First-principles data

Calculations on the (11-20) surface plane of ZnMgS2 (P3m1, trigonal) (7.8 Å thin film) with PBEsol+D3 yield a calculated minimum direct energy gap of 2.895 eV.
Calculations on the (11-20) surface plane of KTe (P63/mmc, hexagonal) (5.6 Å thin film) with DFT (r2SCAN) yield a calculated minimum direct energy gap of 1.304 eV.
With hybrid DFT (HSE06), we obtain for the (110) surface plane of Hg2STe (I-42d, tetragonal) (8.8 Å thin film) a calculated minimum direct energy gap of 1.453 eV.
With HISS, we obtain for MoCoGa (F-43m) a calculated minimum direct energy gap of 0.644 eV and a directional harmonic mean hole mass ⟨1/m_h*⟩⁻¹ of 0.134 mₑ.
With HISS, we obtain for Zn2SrP2 (I4/mmm, tetragonal) a calculated minimum direct energy gap of 1.632 eV and a directional harmonic mean hole mass ⟨1/m_h*⟩⁻¹ of 0.322 mₑ. In experiments on Zn2SrP2 (P-3m1), the smallest direct gap is 1.89 eV (powder, diffuse reflectance).
Calculations on ZnPS3 (P-1) with rVV10 yield a calculated minimum direct energy gap of 2.603 eV.
With hybrid DFT (HSE06), we obtain for the (010) surface plane of Bi3SbSe6 (P21/m, monoclinic) (4.1 Å thin film) a calculated minimum direct energy gap of 2.204 eV.
Calculations on the (11-20) surface plane of K5RbP2 (P3m1, trigonal) (5.7 Å thin film) with vdW-DF-cx yield a calculated minimum direct energy gap of 0.404 eV.